Calculated properties

Q: What does GLLB-SC give for Al1 Bi1 O4 [I-4]?
A: The calculated minimum vertical band gap is 4.067 eV.

Task: estimate the PBE+D3(BJ) result for Al1 F4 Li1 [R-3m].
Answer: calculated minimum vertical band gap 6.839 eV

Task: estimate the SCAN result for β-Sn3N4.
Answer: calculated minimum vertical band gap 0.431 eV
As measured, Sn3N4 (γ, spinel, Fd-3m) has a band gap of 1.55 eV.

Q: What does LDA give for Mo1 S2 Se2 W1 [Pm] (+2% biaxial strain in the (001) plane)?
A: The calculated minimum vertical band gap is 0.974 eV.
In experiments on Mo1 S2 Se2 W1 (alloy, P63/mmc), the optical gap is 1.74 eV (nanostructure, UV-Vis absorbance).